First-principles data

[rigid-ion Morse (force field)] orthorhombic BaCaO6Sn2 (Amm2, #38): atomic volume = 13.5 A^3/atom
[DFT-PBE] tetragonal AlNb (P4/mmm, #123): atomic volume = 16.8 A^3/atom
[DFT-PBE] monoclinic PtSi4TiZr2 (Pm, #6): atomic volume = 16.3 A^3/atom
[DFT-r2SCAN] wurtzite boron monoarsenide: atomic volume = 13.7 A^3/atom; vs experiment: BAs (F-43m): volume 13.63 Å³/atom (diffraction)
[PBE+U] GdYMnSe4 (P21): atomic volume = 24.9 A^3/atom
[PBE+U] monoclinic CsMnO8Sn3 (Pc, #7): atomic volume = 14.3 A^3/atom
[r²SCAN+D3(BJ)] In2Al2N3Sb (P3m1), -1% biaxial strain in the (0001) plane: atomic volume = 16.1 A^3/atom
[SevenNet-l3i5 (machine-learned potential)] CoPd3 (P4/mmm): atomic volume = 14.5 A^3/atom
[PBE+D3(BJ)] rhombohedral BiSbSe2Te (R3m, #160): atomic volume = 28.9 A^3/atom
[DFT-PBEsol] monoclinic C7GeSi8 (Pm, #6), uniaxially strained by -0.75% along [010]: atomic volume = 11.3 A^3/atom
[PET-OMat-S (machine-learned potential)] orthorhombic Cd3S4Sn (Cmmm, #65): atomic volume = 21.8 A^3/atom
[SevenNet-l3i5 (machine-learned potential)] orthorhombic CNVW (Pmm2, #25): atomic volume = 9.7 A^3/atom
[DFT-PBEsol] monoclinic MoN8WZn6 (Pm, #6): atomic volume = 12.1 A^3/atom
[PBE+D3(BJ)] W3MoS4Se4 (P3m1): atomic volume = 18.6 A^3/atom
[MACE-MPA-0+D3(BJ) (machine-learned potential)] trigonal C2SiTi (P3m1, #156): atomic volume = 11.3 A^3/atom
[DFT-PBE] trigonal C2HfN2Ta3 (P3m1, #156), uniaxially strained by -2.4% along [0001]: atomic volume = 11.6 A^3/atom
[PBE+U] orthorhombic AgCu3O12V4 (Immm, #71): atomic volume = 10.1 A^3/atom; vs experiment: AgCu3O12V4 (Im-3): volume 9.64 Å³/atom (300 K, diffraction)
[DFT (LDA)] trigonal AgBr2Cu (P3m1, #156): atomic volume = 23.6 A^3/atom
[r²SCAN+D3(BJ)] tetragonal AgCuIn4 (I422, #97), uniaxially strained by +1% along [001]: atomic volume = 20.5 A^3/atom
[PET-OMat-S (machine-learned potential)] trigonal KAlMo2O8 (potassium aluminium molybdate) (P-3m1, #164): atomic volume = 16.6 A^3/atom
[rev-vdW-DF2] SnWSe4 (P2/m), at 1 GPa: atomic volume = 23.3 A^3/atom
[DFT-PBEsol] rhombohedral IrPt (R-3m, #166): atomic volume = 14.5 A^3/atom
[PET-OMAD-S (machine-learned potential)] β-brass (CuZn) (Pm-3m), at 7.5 GPa: atomic volume = 11.7 A^3/atom; vs experiment: CuZn (Pm-3m) at ambient pressure: volume 12.77 Å³/atom (diffraction)
[PET-OMAD-S (machine-learned potential)] cubic CuRh2Se4 (Fd-3m, #227), at p = 5 GPa: atomic volume = 18.2 A^3/atom
[DFT-PBEsol] tetragonal perovskite barium titanium oxide, (001) plane strained biaxially by +0.75%: atomic volume = 12.8 A^3/atom; vs experiment: unstrained BaTiO3 (P4mm): volume 12.85 Å³/atom (diffraction)
[DFT-PBEsol] orthorhombic Co4MoRu2W (Amm2, #38), (001) plane strained biaxially by +2%: atomic volume = 12.4 A^3/atom
[DFT-PBE] rhombohedral CoSnO3 (cobalt metastannate) (R-3, #148) (remark: not the ground state): atomic volume = 11.9 A^3/atom
[MACE-MPA-0 (machine-learned potential)] monoclinic BaO6SrZr2 (Pm, #6): atomic volume = 15.1 A^3/atom
[MACE-MPA-0 (machine-learned potential)] orthorhombic CrHfZr2 (Pmmm, #47), (010) plane strained biaxially by -3%: atomic volume = 20.1 A^3/atom
[DFT (LDA)] hexagonal MoN6Nb5 (P-6m2, #187), (0001) plane strained biaxially by -2%: atomic volume = 9.9 A^3/atom
[GFN1-xTB (tight binding)] trigonal C5Si3 (P3m1, #156) (remark: doubtful: it relaxed to a cell whose proportions differ from the given one's by over 8%): atomic volume = 10.1 A^3/atom
[DFT-PBEsol] orthorhombic Ag2In2Se3Te (Fmm2, #42): atomic volume = 28.6 A^3/atom